According to PBE, hcp Ag (+1% biaxial strain in the (0001) plane) has a volume of 18.1 Å³/atom. Measurements on unstrained Ag (P63/mmc) find a volume of 17.81 Å³/atom (diffraction).